Simulation summary

MS2 run on manganese orthosilicate olivine finished: calculated direct gap Eg^dir = 1.80 eV
LC-ωPBE run on VMoO5 (P4/n), on the r2SCAN+U+rVV10 structure finished: calculated direct gap Eg^dir = 8.92 eV [observed: optical gap = 0.9 eV (direct allowed extrapolation, lower of two edges, photoacoustic spectroscopy)]
HSEsol run on ilmenite (iron(II) titanate) finished: calculated direct gap Eg^dir = 2.17 eV
optB86b-vdW run on melilite-type dicalcium magnesium disilicate finished: calculated direct gap Eg^dir = 5.03 eV
B3LYP run on cadmium chloride (CdCl2) (R-3m) (remark: it relaxed far from the starting structure) finished: calculated direct gap Eg^dir = 5.36 eV [observed: band gap = 6.4 eV (single crystal, near-normal-incidence reflectance)]
DD-RSH-CAM with spin-orbit coupling run on monazite-type strontium chromate, structure relaxed at the r²SCAN level finished: calculated direct gap Eg^dir = 6.25 eV
BLYP run on rock-salt KCl (Fm-3m) finished: calculated direct gap Eg^dir = 4.89 eV [observed: band gap = 8.69 eV]
r²SCANh run on cotunnite-type strontium hydride finished: calculated direct gap Eg^dir = 5.00 eV
revPBE+D3 run on nickel phosphorus trisulfide (NiPS3) (C2/m) (remark: D3 may have made this false) finished: calculated direct gap Eg^dir = 0.69 eV [observed: band gap = 1.6 eV]
an optimally tuned hybrid with spin-orbit coupling run on BaPdI4O12 (P1), structure relaxed at the r²SCAN level finished: calculated direct gap Eg^dir = 4.73 eV [observed: band gap = 1.97 eV (UV-vis diffuse reflectance)]
r²SCANh run on VAgK2S4 (Fddd) finished: calculated direct gap Eg^dir = 2.32 eV
an optimally tuned hybrid with spin-orbit coupling run on ZnLi2Ge (F-43m), structure relaxed at the r²SCAN level finished: calculated direct gap Eg^dir = 0.94 eV
mTASK run on bismuthinite (Bi2S3) (Pnma), on the r2SCAN+rVV10 structure finished: calculated direct gap Eg^dir = 2.51 eV [observed: Bi2S3 (Pnma): smallest direct gap = 1.7 eV (electrodeposited film)]
HSEsol run on barium magnesium niobate (Ba3MgNb2O9) (P-3m1) finished: calculated direct gap Eg^dir = 4.58 eV
HSE06, corrected for spin-orbit coupling run on Bi2I4O13 (P212121) finished: calculated direct gap Eg^dir = 4.14 eV
G0W0 from r²SCAN run on Mo3Zn2O8 (P63mc), using the r2SCAN+U-optimized structure finished: calculated direct gap Eg^dir = 2.90 eV [observed: smallest direct gap = 1.9 eV (single crystal, photoelectrochemical photocurrent spectrum)]